Calculated properties

Within HSE06 hybrid DFT, ordered Zn0.5Hg0.5S (space group Pmn21) ((001) biaxial strain, ε = +0.75%) (remark: without LO-TO splitting) is found to have a top zone-centre optical mode of 324 cm⁻¹.
Within DFT (PBEsol), the osmium ruthenium selenide OsRu3Se8 (space group R-3) is found to have a G_H of 105.5 GPa, a Young's modulus E in the Hill approximation of 261.0 GPa, a highest Γ-point phonon frequency of the simulation cell of 280.1 cm⁻¹, a mixing enthalpy with respect to Pa-3 RuSe2 and Pa-3 OsSe2 of -0.855 meV per atom, an isotropic Poisson ratio (VRH) of 0.237 and a polycrystalline longitudinal elastic wave velocity v_l of 5.839 km/s.
Within r2SCAN meta-GGA, TaW2MoAs4 (space group Pmm2) (on the lattice of TaW2MoP4) is found to have a DOS near E_F (about ±0.2 eV) of 0.437 states/eV per atom.
Pt (space group Fm-3m) ((111) biaxial strain, ε = +0.75%) was studied in r2SCAN+SOC, where its in-plane ρ_0 × λ (⊥ c) equals 4.614 10⁻¹⁶ Ω m², its ρλ figure of merit for c-axis transport equals 4.089 10⁻¹⁶ Ω m², its strain energy per atom equals 1.516 meV per atom and its average in-plane stress (tensile positive) equals 2.138 GPa.
CsAsF4 (space group C2) was studied in AFQMC, where its cohesive energy E_c equals 3.737 eV/atom.
the Nb-Cu-Rh compound Nb3CuRh2 (space group C2/m) was studied in DFT (PBEsol), where its DOS near E_F (about ±0.4 eV) equals 0.869 states/eV per atom, its highest Γ-point phonon frequency of the simulation cell equals 260.1 cm⁻¹ and its mixing enthalpy with respect to P2/m NbRh and P2/m NbCu equals -3.227 meV per atom.
Within r2SCAN+rVV10, PbAgBaNaSe4 (space group I-4) is found to have an average volume per atom of 29.1 A^3/atom.
the gallium aluminum antimonide Ga2AlSb3 (space group I-4m2) (+3.6% strain applied along the [100] axis) was studied in DFT (PBEsol) (remark: without LO-TO splitting), where its top zone-centre optical mode equals 318 cm⁻¹.
CuSiO3 (space group Pmma) (+3% uniaxial strain along [010], other dimensions held) was studied in rVV10 (remark: not the ground state), where its largest atomic spin magnetic moment equals 0.663 Bohr magnetons, its strain energy per atom equals 10.75 meV per atom and its longitudinal stress in uniaxial tension (+) or compression (−) equals 9.587 GPa.
the indium gallium aluminum nitride InGaAl2N4 (space group R3m) (-3.6% biaxial strain in (0001), no Poisson relaxation) was studied in HSE06 hybrid DFT, where its calculated lowest direct bandgap equals 2.152 eV.
Within DFT (PBEsol), NiAs-type ScTe (space group P63/mmc) is found to have an average volume per atom of 24.6 A^3/atom.
the Nb-Rh-Cu compound NbRhCu4 (space group F-43m) was studied in HSE12, where its average volume per atom equals 12.7 A^3/atom.
Within r2SCAN meta-GGA, the magnesium tin mercury selenide MgSn2HgSe4 (space group P2/m) is found to have a DOS near E_F (about ±0.2 eV) of 0.209 states/eV per atom.
Al3B2N5 (space group R3m) was studied in r2SCAN meta-GGA, where its density ρ equals 3.309 g/cm^3, its avg. NN distance r_NN equals 1.688 angstrom, its a equals 2.907 angstrom, its length of lattice vector c equals 35.51 angstrom and its mean first-shell distance ⟨R⟩ for the N site equals 1.763 angstrom.
Within HSE06 hybrid DFT, the lutetium aluminum tantalum oxide LuAlTa2O8 (space group Cmmm) is found to have an average volume per atom of 11.6 A^3/atom.
the lithium barium phosphide LiBaP (space group P-6m2) was studied in WC, where its calculated lowest direct bandgap equals 0.602 eV.
the niobium tungsten oxide NbW3O8 (space group R3m) was studied in rVV10, where its E_form equals -2.13 eV/atom.
Within PET-OMat-S+D3(BJ) (machine-learned potential), Sc4Se3SCl4 (space group Fmm2) is found to have a K_0 of 31 GPa.
Within LDA+U, Mg2ZrO4 (space group C2/m) is found to have a directionally averaged hole effective mass (harmonic mean) of 0.987 m₀.
Ga3CuAs2Se2 (space group P-4m2) (under 3 GPa) was studied in HSE06 hybrid DFT, where its calculated energy gap equals 1.15 eV.
Within DFT (PBEsol), the cesium potassium telluride CsKTe (space group R-3m) (remark: without LO-TO splitting) is found to have a top zone-centre optical mode of 113 cm⁻¹.
the Sc-Zr-Zn-Ga compound ScZrZn4Ga2 (space group P-6m2) was studied in r2SCAN meta-GGA, where its DOS near E_F (about ±0.2 eV) equals 0.481 states/eV per atom.
Within HSE06 hybrid DFT, the calcium gallium oxide Ca3GaO (space group Pm-3m) ((001) biaxial strain, ε = +0.8%) is found to have a DOS near E_F (about ±0.2 eV) of 0.517 states/eV per atom.
When unstrained CdGeP2 (I-42d) is measured, a = 5.74 Å. When unstrained CdGeP2 (chalcopyrite, I-42d) is measured, the density is 4.48 g/cm³. Within HSE06 hybrid DFT, chalcopyrite CdGeP2 (space group I-42d) (-1% strain applied along the [001] axis) is found to have an a of 5.782 angstrom, a length of lattice vector c of 10.73 angstrom, a density ρ of 4.573 g/cm^3, an avg. NN distance r_NN of 2.392 angstrom, a shortest center-to-vertex distance in the Cd coordination polyhedron of 2.567 angstrom and a longest center-to-vertex distance in the Cd coordination polyhedron of 2.567 angstrom.
Al4InP3As2 (space group I-4m2) was studied in DFT-LDA, where its calculated energy gap equals 1.10 eV.
Within HISS, the lead zinc tin sulfide Pb2ZnSnS4 (space group Pmm2) is found to have a calculated lowest direct bandgap of 0.286 eV.
TiPtAuZn (space group I-4m2) was studied in DFT-LDA (remark: doubtful: it includes the strain energy of another functional's geometry), where its E_form equals -0.54 eV/atom.
SrAs2S4 (space group P1) was studied in r2SCAN+D3(BJ)-ATM, where its calculated energy gap equals 1.65 eV.
the rubidium tantalum oxide RbTaO3 (space group Cmmm) (at the lattice parameters of KTaO3) was studied in B3LYP, where its calculated lowest direct bandgap equals 4.599 eV.
Within LDA+U, O1-NiO2 (strained +3% in shear between [11-20] and [0001]) (remark: doubtful: it relaxed to a cell whose proportions differ from the given one's by over 8%) is found to have a calculated energy gap of 1.05 eV.
Within HSE06+D3(BJ), Hf3S4Te2 (space group C2/m) is found to have an E_form of -1.54 eV/atom.
CaLaCu (space group Cmcm) was studied in MACE-MPA-0 (machine-learned potential), where its lowest optical phonon frequency at Γ (imaginary shown as negative) equals 41.90 cm⁻¹.